{"compound": "tetragonal ScInN2", "space_group": "No. 123", "method": "PET-OMat-S (machine-learned potential)", "polycrystalline shear modulus in the Voigt-Reuss-Hill approximation [GPa]": 111.2, "aggregate Young's modulus Y (VRH) [GPa]": 275.9, "C11 [GPa]": 356.9, "C12 [GPa]": 66.43, "C13 [GPa]": 119.5, "C33 [GPa]": 271.6}
{"compound": "tetragonal MnFeNi6", "space_group": "No. 123", "method": "SevenNet-0 (machine-learned potential)", "polycrystalline shear modulus in the Voigt-Reuss-Hill approximation [GPa]": 57.71, "aggregate Young's modulus Y (VRH) [GPa]": 155.7, "C11 [GPa]": 222.7, "C12 [GPa]": 145.0, "C13 [GPa]": 146.6, "C33 [GPa]": 221.0}
{"compound": "orthorhombic RuCuCo", "space_group": "No. 44", "method": "PET-OMat-S (machine-learned potential)", "polycrystalline shear modulus in the Voigt-Reuss-Hill approximation [GPa]": 83.70, "aggregate Young's modulus Y (VRH) [GPa]": 216.6, "ν_H": 0.294, "longitudinal wave velocity of the polycrystalline aggregate [km s⁻¹]": 5.304, "aggregate shear-wave velocity V_S [km s⁻¹]": 2.865, "elastic Debye temperature θ_D [K]": 414.3}
{"compound": "monoclinic Zn5HgSTe5", "space_group": "No. 8", "method": "Stillinger-Weber (force field)", "polycrystalline shear modulus in the Voigt-Reuss-Hill approximation [GPa]": 22.86, "aggregate Young's modulus Y (VRH) [GPa]": 61.22, "ν_H": 0.339, "longitudinal wave velocity of the polycrystalline aggregate [km s⁻¹]": 3.954, "aggregate shear-wave velocity V_S [km s⁻¹]": 1.950, "elastic Debye temperature θ_D [K]": 215.8}
{"compound": "rhombohedral TaSiC2", "space_group": "No. 160", "system": "constrained to the TiSiC2 lattice", "method": "PET-OMat-S (machine-learned potential)", "polycrystalline shear modulus in the Voigt-Reuss-Hill approximation [GPa]": 82.77, "aggregate Young's modulus Y (VRH) [GPa]": 221.3, "C11 [GPa]": 369.6, "C12 [GPa]": 137.5, "C13 [GPa]": 147.1, "C33 [GPa]": 435.5}
{"compound": "orthorhombic SnGe2SiO8", "space_group": "No. 44", "method": "MACE-MPA-0 (machine-learned potential)", "polycrystalline shear modulus in the Voigt-Reuss-Hill approximation [GPa]": 121.5, "aggregate Young's modulus Y (VRH) [GPa]": 305.9, "ν_H": 0.259, "longitudinal wave velocity of the polycrystalline aggregate [km s⁻¹]": 8.009, "aggregate shear-wave velocity V_S [km s⁻¹]": 4.569, "elastic Debye temperature θ_D [K]": 702.0}
{"compound": "tetragonal Cs6CdZnCl10", "space_group": "No. 121", "method": "PET-OMat-S (machine-learned potential)", "polycrystalline shear modulus in the Voigt-Reuss-Hill approximation [GPa]": 5.38, "aggregate Young's modulus Y (VRH) [GPa]": 13.78, "C11 [GPa]": 14.49, "C12 [GPa]": 6.91, "C13 [GPa]": 8.73, "C33 [GPa]": 17.38}
{"compound": "trigonal In3AlN4", "space_group": "No. 156", "method": "MACE-MPA-0 (machine-learned potential)", "polycrystalline shear modulus in the Voigt-Reuss-Hill approximation [GPa]": 58.77, "aggregate Young's modulus Y (VRH) [GPa]": 153.3, "C11 [GPa]": 202.1, "C12 [GPa]": 91.45, "C13 [GPa]": 84.29, "C33 [GPa]": 255.2}
{"compound": "cubic Ti", "space_group": "No. 225", "method": "PET-OMat-S (machine-learned potential)", "polycrystalline shear modulus in the Voigt-Reuss-Hill approximation [GPa]": 33.81, "aggregate Young's modulus Y (VRH) [GPa]": 89.53, "C11 [GPa]": 115.5, "C12 [GPa]": 69.53, "C44 [GPa]": 43.81, "ν_H": 0.324, "lab value": "Ti (P63/mmc): Young's modulus 110 GPa (approximate), Poisson's ratio 0.321 (293 K); Ti (hexagonal, P63/mmc): shear modulus 44 GPa"}
{"compound": "Y2ZrO5", "space_group": "C2/c", "method": "MACE-MPA-0+D3(BJ) (machine-learned potential)", "polycrystalline shear modulus in the Voigt-Reuss-Hill approximation [GPa]": 55.65, "aggregate Young's modulus Y (VRH) [GPa]": 147.7, "ν_H": 0.327, "longitudinal wave velocity of the polycrystalline aggregate [km s⁻¹]": 6.582, "aggregate shear-wave velocity V_S [km s⁻¹]": 3.338, "elastic Debye temperature θ_D [K]": 456.8}
{"compound": "GaBP2", "space_group": "R3m", "method": "PET-OMat-S (machine-learned potential)", "polycrystalline shear modulus in the Voigt-Reuss-Hill approximation [GPa]": 72.04, "aggregate Young's modulus Y (VRH) [GPa]": 175.6, "C11 [GPa]": 189.5, "C12 [GPa]": 46.57, "C13 [GPa]": 53.28, "C33 [GPa]": 262.7}
{"compound": "rhombohedral In3Al2P2As3", "space_group": "No. 160", "method": "GFN1-xTB (tight binding)", "polycrystalline shear modulus in the Voigt-Reuss-Hill approximation [GPa]": 19.16, "aggregate Young's modulus Y (VRH) [GPa]": 52.15, "C11 [GPa]": 92.52, "C12 [GPa]": 51.00, "C13 [GPa]": 43.53, "C33 [GPa]": 99.45}
{"compound": "tetragonal NbNi4", "space_group": "No. 87", "method": "MACE-MPA-0 (machine-learned potential)", "polycrystalline shear modulus in the Voigt-Reuss-Hill approximation [GPa]": 84.22, "aggregate Young's modulus Y (VRH) [GPa]": 222.6, "C11 [GPa]": 291.0, "C12 [GPa]": 153.8, "C13 [GPa]": 172.1, "C33 [GPa]": 293.9}
{"compound": "trigonal Co2CuAl2", "space_group": "No. 156", "method": "MACE-MPA-0 (machine-learned potential)", "polycrystalline shear modulus in the Voigt-Reuss-Hill approximation [GPa]": 48.39, "aggregate Young's modulus Y (VRH) [GPa]": 128.6, "C11 [GPa]": 195.7, "C12 [GPa]": 112.8, "C13 [GPa]": 60.70, "C33 [GPa]": 264.9}
{"compound": "tetragonal Al2PAs", "space_group": "No. 115", "method": "GFN1-xTB (tight binding)", "polycrystalline shear modulus in the Voigt-Reuss-Hill approximation [GPa]": 32.86, "aggregate Young's modulus Y (VRH) [GPa]": 85.03, "C11 [GPa]": 120.7, "C12 [GPa]": 30.83, "C13 [GPa]": 54.48, "C33 [GPa]": 97.32}
{"compound": "NaPt4Sb2", "space_group": "R-3m", "method": "PET-OMAD-S (machine-learned potential)", "polycrystalline shear modulus in the Voigt-Reuss-Hill approximation [GPa]": 16.00, "aggregate Young's modulus Y (VRH) [GPa]": 44.35, "C11 [GPa]": 189.6, "C12 [GPa]": 115.6, "C13 [GPa]": 33.04, "C33 [GPa]": 43.13}
{"compound": "P-AuBr", "method": "r2SCAN+D3(BJ)", "polycrystalline shear modulus in the Voigt-Reuss-Hill approximation [GPa]": 7.65, "aggregate Young's modulus Y (VRH) [GPa]": 20.21, "C11 [GPa]": 28.23, "C12 [GPa]": 18.88, "C13 [GPa]": 14.13}
{"compound": "cubic BaTiO3", "space_group": "Pm-3m", "system": "started as Pmmm", "method": "PBE", "polycrystalline shear modulus in the Voigt-Reuss-Hill approximation [GPa]": 106.9, "aggregate Young's modulus Y (VRH) [GPa]": 263.2, "C11 [GPa]": 283.3, "C12 [GPa]": 103.2, "C44 [GPa]": 119.8, "lab value": "Young's modulus 120 GPa (cubic, ceramic, above Tc), C11 214 GPa (cubic), C12 140 GPa (cubic), C44 108 GPa (cubic, single crystal, paraelectric phase); BaTiO3 (P4mm): shear modulus 38 GPa (ceramic, 298 K, about 99% dense, ultrasonic)"}
{"compound": "Al", "method": "CHGNet 0.3.0 (machine-learned potential)", "polycrystalline shear modulus in the Voigt-Reuss-Hill approximation [GPa]": 9.34, "aggregate Young's modulus Y (VRH) [GPa]": 26.41, "C11 [GPa]": 60.29, "C12 [GPa]": 46.43, "C44 [GPa]": 11.40, "ν_H": 0.414, "lab value": "shear modulus 26 GPa (fcc), Young's modulus 70 GPa (thin rod), C11 106.75 GPa (single crystal, 298 K), C12 60.41 GPa (single crystal, 298 K), C44 28.2 GPa (fcc, 298 K), Poisson's ratio 0.355 (298 K)"}
{"compound": "rhombohedral PbZnSSe", "space_group": "No. 160", "method": "PET-OMat-S (machine-learned potential)", "polycrystalline shear modulus in the Voigt-Reuss-Hill approximation [GPa]": 13.97, "aggregate Young's modulus Y (VRH) [GPa]": 37.48, "C11 [GPa]": 63.85, "C12 [GPa]": 31.13, "C13 [GPa]": 23.20, "C33 [GPa]": 72.28}
{"compound": "spinel ZnIn2O4", "space_group": "Fd-3m", "method": "PBEsol+D3", "polycrystalline shear modulus in the Voigt-Reuss-Hill approximation [GPa]": 59.38, "aggregate Young's modulus Y (VRH) [GPa]": 158.0, "C11 [GPa]": 218.4, "C12 [GPa]": 123.7, "C44 [GPa]": 69.08}
{"compound": "TiSiO4", "space_group": "F-43m", "method": "PBEsol", "polycrystalline shear modulus in the Voigt-Reuss-Hill approximation [GPa]": 25.87, "aggregate Young's modulus Y (VRH) [GPa]": 72.28, "C11 [GPa]": 139.9, "C12 [GPa]": 105.5, "C44 [GPa]": 34.07}
{"compound": "GaP", "method": "r²SCAN", "polycrystalline shear modulus in the Voigt-Reuss-Hill approximation [GPa]": 56.06, "aggregate Young's modulus Y (VRH) [GPa]": 139.4, "C11 [GPa]": 143.2, "C12 [GPa]": 64.16, "C44 [GPa]": 70.89, "lab value": "shear modulus 55.3 GPa (isotropic average of measured elastic constants), Young's modulus 142.9 GPa (zincblende, isotropic polycrystal average), C11 142 GPa (cubic, single crystal, 298 K), C12 62.53 GPa (zincblende, single crystal, 300 K, n-type, 1-8e16 cm-3), C44 70.33 GPa (single crystal, 300 K)"}
{"compound": "LiNi2Sn", "space_group": "Fm-3m", "system": "on the lattice of MnNi2Sn", "method": "PET-OMat-S (machine-learned potential)", "polycrystalline shear modulus in the Voigt-Reuss-Hill approximation [GPa]": 21.71, "aggregate Young's modulus Y (VRH) [GPa]": 60.62, "C11 [GPa]": 99.01, "C12 [GPa]": 96.03, "C44 [GPa]": 65.40, "ν_H": 0.396}